First-principles data

DFT-PBE gives a sheet of AgGaSSe a DOS near E$_F$ (about ±0.2 eV) of 0.761 states/eV per atom and an average in-plane Young's modulus Y$_{2D}$ of 21.47 N/m.
DFT-PBE gives orthorhombic ZrPbS$_3$ in Pnma (under biaxial strain of -3.6% in the (010) plane) an atomic volume of 23.6 Å^3/atom. In the lab, unstrained ZrPbS3 (Pnma) shows a volume of 23.63 Å³/atom (diffraction).
DFT (r2SCAN) gives hexagonal CuCo$_3$ in P$\bar{6}$m2 (remark: doubtful: it includes the strain energy of another functional's geometry) an E$_f$ of 0.07 eV/atom.
MACE-MPA-0+D3(BJ) (machine-learned potential) predicts that trigonal ScInCu$_2$O$_4$ in P$\bar{3}$1m has an atomic volume of 13.5 Å^3/atom.
DFT-PBEsol predicts that hexagonal SiO$_2$ in P6$_4$22 (under biaxial strain of -3.6% in the (11$\bar{2}$0) plane) has an atomic volume of 13.3 Å^3/atom. As measured, unstrained SiO2 (P6222) has a volume of 13.23 Å³/atom (diffraction).
DFT-PBEsol gives HfZr2O6 in Immm (at 8 GPa) an electron band mass of 0.76 mₑ.
DFT (r2SCAN) gives monoclinic AlInPAs in Pm (+3% strain along the [010] axis, no transverse cell relaxation) an electron band mass of 0.11 mₑ.
DFT (r2SCAN) predicts that HfMoC in P3m1 has a DOS near E$_F$ (about ±0.2 eV) of 0.493 states/eV per atom and a ⟨v$_F$⟩ of 2.184 10⁵ m/s.
DFT-PBE gives orthorhombic TaTiSi$_4$ in F222 (P = 16 GPa) a first-shell Ti bond distance (max.) of 3.143 Å and a change in cell volume of -7.998 %.
GW (G0W0 from PBE) gives hexagonal SnNaP in P6$_3$mc (under biaxial strain of +2% in the (10$\bar{1}$0) plane) a calculated E$_{gap}$ of 0.91 eV. As measured, unstrained SnNaP (P63mc) has a band gap of 0.95 eV (powder, diffuse reflectance).
PET-OMAD-S (machine-learned potential) gives Sn2SSe in R-3m (R-3m order with 25% unlike pairs) an E$_f$ of -0.45 eV/atom.
SevenNet-0 (machine-learned potential) predicts that Hf2Ti3NbN6 in Cm has a Voigt–Reuss–Hill shear modulus of 101.6 GPa, a Young's modulus (Voigt–Reuss–Hill average) of 271.6 GPa, a Poisson's ratio (Voigt–Reuss–Hill average) of 0.337, a longitudinal wave speed c$_L$ in a polycrystal of 6.834 km/s, a v$_t$ (polycrystal) of 3.393 km/s and a Debye characteristic temperature from elastic data of 515.7 K.
DFT-PBEsol predicts that rock-salt LaSe in Fm$\bar{3}$m has an elastic stiffness coefficient c$_{44}$ of 13.08 GPa, a Poisson's ratio (Voigt–Reuss–Hill average) of 0.323, a longitudinal wave speed c$_L$ in a polycrystal of 4.283 km/s, a v$_t$ (polycrystal) of 2.192 km/s and a Debye characteristic temperature from elastic data of 241.4 K. In the lab, it shows a Debye temperature of 231 K (calorimetric, low-temperature specific heat).
DFT (LDA) predicts that monoclinic ordered Sb$_2$S$_{1.5}$Te$_{1.5}$ in C2/m has an atomic volume of 27.9 Å^3/atom.
DFT-PBE predicts that tetragonal HfAl$_2$BaO$_6$ in P4/mmm has a calculated minimum direct band gap of 2.490 eV.
DFT-PBEsol gives RuWO5 in Amm2 a DOS near E$_F$ (about ±0.2 eV) of 0.245 states/eV per atom.
DFT-PBE predicts that trigonal WZrSe$_2$Te$_2$ in P3m1 (remark: doubtful: it includes the strain energy of another functional's geometry) has an E$_f$ of -0.51 eV/atom.
PW91 gives rhombohedral Ga$_3$Cd$_3$K$_2$ in R3m a DOS near E$_F$ (about ±0.2 eV) of 0.434 states/eV per atom.
DFT (r2SCAN) gives cubic ZrHfSrBaO$_6$ in F$\bar{4}$3m (under biaxial strain of +1% in the (001) plane) an atomic volume of 14.6 Å^3/atom.
rigid-ion Morse (force field) predicts that cubic ZrO$_2$ in Fm$\bar{3}$m (P = 6 GPa) has a lowest optical phonon frequency at Γ (imaginary shown as negative) of 461.0 cm-1.
PBE+D3(BJ) gives Sn2Pt2S7Se in P3m1 (-2.25% biaxial strain in the (0001) plane) a calculated minimum direct band gap of 1.334 eV.
SevenNet-l3i5+D3(BJ) (machine-learned potential) predicts that rhombohedral AlLa$_5$O$_9$ in R3 has an elastic stiffness coefficient c$_{44}$ of 22.72 GPa, a Poisson's ratio (Voigt–Reuss–Hill average) of 0.413, a longitudinal wave speed c$_L$ in a polycrystal of 4.540 km/s, a v$_t$ (polycrystal) of 1.746 km/s and a Debye characteristic temperature from elastic data of 235.6 K.
DFT (LDA) gives alpha-Si3N4 in P31c (+2.4% biaxial strain in the (0001) plane, other dimensions held) (remark: doubtful) a hole effective mass (harmonic mean over directions) of 1.299 mₑ and an E$_{strain}$ of 20.02 meV per atom.
PBE+D3(BJ) gives trigonal Ga$_3$InSe$_3$S in P3m1 ((0001) plane strained biaxially by +2%, remaining dimensions unchanged) a mean nearest-neighbour (NN) spacing of 2.510 Å, a shortest bond length from In to its first coordination sphere of 2.625 Å and a first-shell In bond distance (max.) of 2.627 Å.
DFT-PBEsol gives trigonal W$_2$NbCN$_2$ in P3m1 a DOS near E$_F$ (about ±0.4 eV) of 0.513 states/eV per atom.
DFT (r2SCAN) predicts that monoclinic Ti$_6$ZrN$_7$ in C2/m (under biaxial strain of +1.6% in the (001) plane) has a DOS near E$_F$ (about ±0.4 eV) of 0.418 states/eV per atom, an E$_{strain}$ of 8.517 meV per atom and a mean biaxial stress (tension positive) of 8.636 GPa.
PET-MAD-S 1.6 (machine-learned potential) gives trigonal HfAl$_2$CdO$_6$ in P$\bar{3}$m1 (under biaxial strain of +1.5% in the (0001) plane) an atomic volume of 11.4 Å^3/atom.
optB86b-vdW gives hexagonal WTaO$_4$ in P$\bar{6}$m2 a calculated E$_{gap}$ of 0.00 eV.
SevenNet-0 (machine-learned potential) predicts that tetragonal Pb$_4$HgCo in I422 has a lowest optical phonon frequency at Γ (imaginary shown as negative) of -38.98 cm-1.
DFT-PBEsol predicts that trigonal NiCoRuSi$_6$ in P3m1 ((0001) plane strained biaxially by +3%, remaining dimensions unchanged) (remark: doubtful) has an E$_{strain}$ of 26.00 meV per atom.
SevenNet-0 (machine-learned potential) gives monoclinic V$_2$Hf$_2$Si$_3$Ge in Pm ((001) plane strained biaxially by +2.4%, remaining dimensions unchanged) an E$_{strain}$ of 16.16 meV per atom and a mean biaxial stress (tension positive) of 6.383 GPa.
PET-OMat-S (machine-learned potential) predicts that trigonal Zn$_2$MgTe$_3$ in P3m1 (under biaxial strain of -0.8% in the (11$\bar{2}$0) plane) has an E$_{strain}$ of 0.848 meV per atom and a mean biaxial stress (tension positive) of -0.555 GPa.